First-principles data

Q: What does PBE0 give for the cesium mercury phosphide Cs4HgP2 in No. 166?
A: The calculated bandgap is 2.01 eV.

Q: What does HISS give for gadolinium vanadate in No. 125 (uniaxial strain ∥ [110]: -3%, transverse dimensions constant)?
A: The calculated bandgap is 4.51 eV.

Q: What does PBEsol0 give for SrB2C2 in No. 140?
A: The calculated bandgap is 1.44 eV.

Q: What does WC give for Au2Al in I4/mcm (on the lattice of Au2In)?
A: The calculated bandgap is 0.00 eV.
In the lab, unstrained Au2Al (phase not stated) shows a band gap of 0 eV (metallic, no gap).

Q: What does r²SCAN+rVV10 give for YPt4In intermetallic in No. 216?
A: The calculated bandgap is 0.00 eV.

Q: What does r²SCAN50 give for the indium gallium aluminum antimonide In2GaAl2Sb5 in No. 44?
A: The calculated bandgap is 2.85 eV.

Q: What does HSE06 give for the lithium beryllium antimonide LiBeSb in No. 129?
A: The calculated bandgap is 0.00 eV.

Q: What does optB86b-vdW give for η-manganese(II) nitride?
A: The calculated bandgap is 0.00 eV.

Q: What does r²SCAN+SOC give for Ir3Ru intermetallic in No. 123?
A: The calculated bandgap is 0.00 eV.

Q: What does HSE06 give for the magnesium zinc oxide Mg3ZnO4 in No. 25?
A: The calculated bandgap is 3.58 eV.

Q: What does HSE06 give for the lanthanum yttrium molybdenum nitride LaYMo2N6 in No. 38 (-2.25% (010) biaxial strain, out-of-plane dimension fixed)?
A: The calculated bandgap is 1.55 eV.

Task: estimate the LDA result for Zr4Si2CN in No. 164 (under biaxial strain of -2.25% in the (0001) plane).
Answer: calculated bandgap 0.00 eV

Q: What does HSE06 give for the silver bismuth fluoride AgBiF4 in No. 141?
A: The calculated bandgap is 4.92 eV.

Task: estimate the SG4 result for tetragonal iron disilicide (under biaxial strain of -1.6% in the (001) plane).
Answer: calculated bandgap 0.00 eV
Experiment gives unstrained FeSi2 (beta (orthorhombic), Cmce) a band gap of 0.81 eV (single crystal, 4 K, optical transmission).

Q: What does evGW0@PBEsol give for the calcium lead bromide Ca2PbBr6 in No. 12?
A: The calculated bandgap is 5.04 eV.

Q: What does r2SCAN give for the mercury hafnium iodide HgHfI6 in No. 148?
A: The calculated bandgap is 1.02 eV.

Task: estimate the TPSSh result for cesium sodium indium chloride in No. 225.
Answer: calculated bandgap 4.23 eV
Measurements on it find an optical gap of 4.9 eV (powder, UV-vis absorption).

Task: estimate the LDA result for Ge2Si in No. 74.
Answer: calculated bandgap 0.38 eV

Q: What does PBEsol give for PtCd5 in Cmmm (on the lattice of PtAu5)?
A: The calculated bandgap is 0.00 eV.

Q: What does GW (G₀W₀@r²SCAN) give for the sodium lanthanum indium iodide NaLaIn2I6 in No. 146?
A: The calculated bandgap is 4.46 eV.

Q: What does HSE06 give for the magnesium mercury zinc telluride MgHg2Zn2Te5 in No. 119?
A: The calculated bandgap is 1.12 eV.

Task: estimate the WC result for L12 FeCu3 (remark: not the ground state).
Answer: calculated bandgap 0.00 eV

Q: What does r2SCAN give for the tin lead sulfide SnPbS4 in No. 97?
A: The calculated bandgap is 0.00 eV.

Q: What does HSE06 give for MgWRh2 in P4/mmm (+4.5% biaxial strain in the (100) plane)?
A: The calculated bandgap is 0.00 eV.

Task: estimate the HSE12s result for TaW3Mo4 intermetallic in No. 47 (keeping the TaNb3Mo4 lattice).
Answer: calculated bandgap 0.00 eV

Q: What does HSE06 give for Ta3NbMo2 intermetallic in No. 123?
A: The calculated bandgap is 0.00 eV.

Q: What does rVV10 give for zirconium diselenide in No. 166?
A: The calculated bandgap is 0.21 eV.
In the lab, ZrSe2 (1T, P-3m1) shows a band gap of 1.2 eV.

Task: estimate the HSE06 result for NbCo5 intermetallic in No. 65 (keeping the NbIr5 lattice) (remark: doubtful: the cell isn't fully relaxed).
Answer: calculated bandgap 0.00 eV

Q: What does r2SCAN give for TiSn intermetallic in No. 194?
A: The calculated bandgap is 0.00 eV.

Q: What does HSE06 give for Mo3CuAl2 intermetallic in No. 6 (keeping the Ti3CuAl2 lattice)?
A: The calculated bandgap is 0.00 eV.

Q: What does HSE06 give for LiAg3In2Cl6 in C2?
A: The calculated bandgap is 3.45 eV.

Task: estimate the HSE06 result for vanadium phosphide in No. 63.
Answer: calculated bandgap 0.00 eV